Formula; Symmetry; System; lab value; Theory; Remark; Result
AgAl; P2/m; (100) face, 13.5 Å thick layer; -; PBE+D3; -; density of states N(E) averaged over approximately E_F ± 0.2 eV 0.334 states/eV per atom
Ru₂CoNi₃Al₆; Cmmm; -; -; PBE; -; "density of states N(E) averaged over approximately E_F ± 0.4 eV 0.418 states/eV per atom; Hill shear modulus 92.91 GPa; modulus of elasticity (Hill average) 237.1 GPa; ν (Hill average) 0.276; aggregate compressional wave velocity V_P 6.738 km/s; aggregate shear-wave velocity V_S 3.747 km/s"
KAgSiO₃; C2/c; (001) face, 7.5 Å thick layer; -; PBE0@PBE; -; calculated minimum direct band gap 4.689 eV
ordered MnS₀.₅Se₀.₅; R3̄m; neutral vacant Se site, supercell of 28 atoms; -; PBEsol; -; "total magnetic moment per cell 0.030 Bohr magnetons; highest spin magnetic moment among all atomic sites 3.879 Bohr magnetons"
rocksalt CaO; Fm3̄m; -; volume 13.95 Å³/atom (298 K, diffraction); LDA; -; volume 13.2 Å^3/atom
cubic perovskite KTaO₃; -; neutral vacant Ta site, supercell of 35 atoms; -; BLYP; -; "total magnetic moment per cell 5.001 Bohr magnetons; highest spin magnetic moment among all atomic sites 0.506 Bohr magnetons"
TiGeSi; C2/c; (100) face, 4.2 Å thick layer; -; PBE; -; WF 4.31 eV
CuPt-ordered GaP₀.₅As₀.₅; -; neutral vacant Ga site (next to 1 As and 3 P), supercell of 28 atoms; -; PBE; doubtful: the moment doesn't fit the electron count, so bands are partly filled on this k-mesh; "total magnetic moment per cell 0.698 Bohr magnetons; highest spin magnetic moment among all atomic sites 0.058 Bohr magnetons"